Simulation summary

SrLa₂Se₄ (space group I-42d) / r2SCAN / total magnetic moment per atom 0.00 μB/atom
ScGa (space group Pm-3m) / r2SCAN / mean atomic volume 18.6 Å³ per atom; vs lab value: ScGa (Cmcm): volume = 19.98 Å³/atom (diffraction)
ordered Hg₀.₂₅Zn₀.₇₅S (space group Pmn2₁) / r²SCAN's bands fitted to HSE06's (with spin-orbit coupling) / E_CBM − E_VBM of the bands used (HSE06+SOC) 2.40 eV
body-centered tetragonal indium / linear response in r²SCAN / λep 1.13; vs lab value: electron–phonon coupling constant = 0.805 (tunnelling)
Mn₂FeO₅ (space group P2₁/m) / r²SCAN+U / bulk elastic modulus 164 GPa
Y₃MoO₆ (space group R-3) / Boltzmann equation in the hybrid HSE06 / fractional contribution of the wave-like channel to κph at T = 300 K (BTE, HSE06 force constants) 3.00 % / HSE06 mean relative line width of the phonon modes at 300 K from the Peierls-Boltzmann equation 1.20 %
Pd₄Cu₅Al (10-2) (space group P-1) / r2SCAN / surface formation energy 1.59 J m⁻²
hexagonal perovskite Ba₅Ta₄O₁₅ / G0W0 with spin-orbit coupling / theoretical Eg 4.98 eV; vs lab value: band gap = 3.9 eV (layered perovskite type, powder)
HfCoGa₂ (space group I4mm) / r²SCAN, from the optical spectrum / Drude plasma energy ħω_p 1.26 eV
Sc4SbS3 (space group P63/mmc) / r²SCAN+rVV10 / principal component of the electric field gradient at the antimony nucleus -4.00 10²¹ V/m² / EFG asymmetry parameter η at Sb 0.00 / ¹²¹Sb NQR frequency ν2 (±3/2 ↔ ±5/2) 15.7 MHz
bismuth tungstate (space group Aea2) / HSEsol / theoretical smallest direct gap 3.21 eV / theoretical Eg (with SOC) 3.20 eV / mass density 9.51 g/cm3 / ΔE vs. competing phases -42 meV atom⁻¹; vs lab value: Bi2WO6 (Pca21): density = 9.5 g/cm³
rhombohedral molybdenum disulfide / r²SCAN+rVV10 / bulk elastic modulus 58 GPa; vs lab value: bulk modulus = 49 GPa (3-layer polytype, powder, 300 K, synchrotron X-ray diffraction)
YCu₂O₄ (space group C2/c) / HSE06 / phonon MFP at 50% of cumulative κL at 300 K from the HSE06 Boltzmann transport equation 72.0 nm / four-phonon scattering fraction for heat-carrying phonons at 300 K (BTE, HSE06) 2.6 %
Cu2ZnGeSe2S2 (space group Pmn21) / the Bethe-Salpeter equation for an X-ray absorption spectrum (on r²SCAN's bands) (remark: at one of S's 2 sites) / BSE absorption cross-section at the first S K-edge peak 0.19 Mb
lithium vanadium pyrophosphate (space group P2₁) / r²SCAN+rVV10 / bulk elastic modulus 70 GPa
SiTeS (space group P21/c) / strained cells' levels (r²SCAN, without spin-orbit coupling) / deformation potential Ξ of the conduction band 0.8 eV